Simulation summary

Calculations on Ag2CrInO4 in C2/m with HSE06 (remark: not the ground state) yield an E_form of -1.3 eV atom⁻¹.
With r2SCAN, we obtain for Zr2MoRu in Fm-3m an e-ph coupling constant of 0.519 and an electronic MFP λ_e (T = 300 K) of 5.881 nm.
Calculations on La2Sr2O2Te3 in C2/m with PBEsol (remark: doubtful) yield a static k value of 17.
With PBEsol, we obtain for Ni2Nb in Immm a cell length a of 2.726 angstrom, a unit-cell parameter b of 3.544 angstrom, a cell length c of 7.843 angstrom, a density ρ of 9.217 g/cc and a mean distance to the closest neighbouring atom of 2.559 angstrom.
Calculations on Ba5SnS6 in C2/m with WC yield an E_form of -2.0 eV atom⁻¹.
Calculations on Zn2Be2TeSe3 in Pm (under biaxial strain of +2% in the (100) plane, other dimensions fixed) with PBEsol yield a static k value of 10.
Calculations on TiBaN2 in P4/nmm with PBEsol yield an E_form of -1.4 eV atom⁻¹.
Calculations on SbCoF6 in R-3 with PET-OMat-S (machine-learned potential) yield a VRH shear modulus G of 19.37 GPa, a Young's modulus (Voigt–Reuss–Hill average) of 40.62 GPa, a C11 of 38.37 GPa, a C12 of -12.71 GPa, a C13 of 12.79 GPa and a C33 of 51.98 GPa.
Calculations on Li2KBN2 in I4/mmm with PBEsol yield a θ_D from the mean sound velocity of 533.4 K.
With LDA, we obtain for Ba2TiSnO6 in Fm-3m a volume of 13 Å³ per atom.
Calculations on NbVW in I4mm with optB86b-vdW yield a mean density of states in a window of roughly ±0.2 eV centred on E_F of 1.063 states/eV per atom and a Fermi velocity averaged over the Fermi surface of 4.423 10⁵ m/s.
Calculations on scheelite-type yttrium orthovanadate (under biaxial strain of -1% in the (100) plane) with rev-vdW-DF2 yield a volume of 12 Å³ per atom. When unstrained YVO4 (I41/amd) is measured, the volume is 13.28 Å³/atom (diffraction).
With PBEsol, we obtain for CdPb3S3Se in R3m a harmonic mean of the directional hole effective masses of 0.657 m₀.
Calculations on Heusler Co2MnGa in Fm-3m (-1% biaxial strain in the (111) plane) with PBEsol yield a mean density of states in a window of roughly ±0.2 eV centred on E_F of 0.539 states/eV per atom, a Fermi velocity averaged over the Fermi surface of 1.909 10⁵ m/s, a spin polarisation near the Fermi level of 77.69 %, a maximum atom-resolved spin moment of 2.614 μ_B, a total energy per atom referenced to zero strain of 3.452 meV per atom and a mean biaxial stress (tension positive) of -5.092 GPa. Experimentally, unstrained Co2MnGa (L21, Fm-3m) has an ordered moment of 3 μB (for Mn).
Calculations on PbTe3 in P4/mmm with MS-PBEl yield a volume of 33 Å³ per atom.
Calculations on Al2Co3W in P4/mmm with PET-OMat-S (machine-learned potential) yield a lowest optical phonon frequency at Γ (imaginary shown as negative) of 122.5 1/cm.
Calculations on BaSrAuGa in R3m with HSE06 (remark: without LO-TO splitting) yield a highest optical phonon frequency at Γ of 150 1/cm.
With HSE12, we obtain for Sr3NF3 in Pm-3m a computed minimum direct band gap of 2.584 eV.
With PBEsol, we obtain for RbICl in Cm (remark: without LO-TO splitting) a highest optical phonon frequency at Γ of 272 1/cm.
With PBEsol, we obtain for Mo5Ti2Nb in I4/mmm a bulk modulus B_0 of 223 GPa.
Calculations on In2BaO4 in I41/amd with PBEsol (remark: doubtful) yield a harmonic mean of the directional hole effective masses of 4.766 m₀.
Calculations on Zr2Hf in I4/mmm with HSE06 yield a mean density of states in a window of roughly ±0.2 eV centred on E_F of 1.139 states/eV per atom and a Fermi velocity averaged over the Fermi surface of 4.180 10⁵ m/s.
Calculations on In2Ag3 in P-3m1 with PBEsol yield a bulk modulus B_0 of 81 GPa.
Calculations on TiNb3CN2 in Immm with PBEsol yield a ρ(300 K) of 38 micro-ohm cm.
Calculations on RhNaSSe in R3m with PET-MAD-S 1.6 (machine-learned potential) yield a lowest optical phonon frequency at Γ (imaginary shown as negative) of 105.3 1/cm, an isotropic average of the lattice thermal conductivity tensor at 300 K of 6.707 W m⁻¹ K⁻¹, a lattice contribution to the thermal conductivity normal to the c axis at 300 K of 9.017 W m⁻¹ K⁻¹, a c-axis κ_lat at 300 K of 2.087 W m⁻¹ K⁻¹ and a mean phonon thermal conductivity κ_ph at 300 K, excluding phonon-isotope scattering of 6.775 W m⁻¹ K⁻¹.
Calculations on Zr6Ni2ON in C2/m with PET-OMAD-S (machine-learned potential) yield a bulk modulus B_0 of 149 GPa.
With vdW-DF2, we obtain for KNaPH in P3m1 an E_form of -0.5 eV atom⁻¹.
With r2SCAN, we obtain for Ga2PSb in P3m1 a volume of 24 Å³ per atom.
With BEEF-vdW, we obtain for Y6CN2O3 in C2/m a mean density of states in a window of roughly ±0.4 eV centred on E_F of 0.211 states/eV per atom and an Y2NO–Y2CO mixing energy (R-3m endmembers as reference) of -30.07 meV per atom.
With HSE06, we obtain for AgMo3 in P2/m a computed energy band gap of 0.0 eV.
With HSE12+SOC, we obtain for NbIr5Al4 in P4/mmm a volume of 14 Å³ per atom.
Calculations on AlGaAgRu in F-43m with HSE06 yield a bulk modulus B_0 of 161 GPa.